[RPBE] Sn₂Na₃ClF₆ (R3̄c): volume = 20.6 Å3/atom
[DFT-PBEsol] rock-salt sodium iodide: bulk modulus B = 17 GPa [experiment: bulk modulus = 14.7 GPa (powder, isothermal, static compression)]
[DD-RSH-CAM with spin-orbit coupling] cubic caesium silver bismuth chloride, on the r2SCAN+rVV10 structure: calculated direct band gap = 4.07 eV
[RPBE] sinoite (disilicon dinitride oxide): isotropic shear modulus = 93.6 GPa, tensile modulus (isotropic) = 227 GPa, effective isotropic Poisson ratio = 0.214, single-crystal elastic constant C11 = 306 GPa, single-crystal elastic constant C12 = 82.0 GPa, single-crystal elastic constant C13 = 52.8 GPa [experiment: shear modulus = 100 GPa (ceramic, 99.6% dense), Young's modulus = 220 GPa (ceramic, hot-pressed), Poisson's ratio = 0.2 (ceramic, extrapolated to zero porosity, MgO additive, ultrasonic phase comparison)]
[rVV10] BiSeI (Pnma): lattice constant a = 8.844 Å, cell length b = 4.295 Å, unit-cell parameter c = 10.822 Å [experiment: a = 8.697, b = 4.221, c = 10.574 Å (293 K, diffraction, on the paper's own axes)]
[revPBE+D3] Rb2ZrF6 (P-3m1): ΔHf = -3.38 eV per atom
[DFT-HSE06] Ba₃NiTa₂O₉ (barium nickel tantalate) (P3̄m1), on the r2SCAN+U structure (remark: on the structure from r²SCAN+U, of the electrons alone, at long wavelengths): refractive index n = 2.08, Δn = 0.0148
[PBE0] AlB2-type scandium diboride (P6/mmm): ΔHf = -0.89 eV per atom [experiment: formation enthalpy = -307 kJ/mol (298 K, solute-solvent drop calorimetry)]
[r2SCAN+D4] aragonite calcium carbonate (Pnma): volume = 11.1 Å3/atom [experiment: volume = 11.35 Å³/atom (diffraction)]
[r2SCAN+rVV10] cyanospinel potassium mercuricyanide: ΔHf = 0.00 eV per atom [experiment: formation enthalpy = -32.2 kJ/mol]
[PBE+D3] Cs₂W₃O₁₂Te (P6₃): single-crystal elastic constant C33 = 46.4 GPa, single-crystal elastic constant C44 = 19.0 GPa, single-crystal elastic constant C66 = 44.6 GPa
[BEEF-vdW] Ni3Si (Pm-3m): isotropic shear modulus = 100 GPa, tensile modulus (isotropic) = 258 GPa, effective isotropic Poisson ratio = 0.288, single-crystal elastic constant C11 = 296 GPa, single-crystal elastic constant C12 = 156 GPa, single-crystal elastic constant C13 = 156 GPa [experiment: Young's modulus = 139.3 GPa]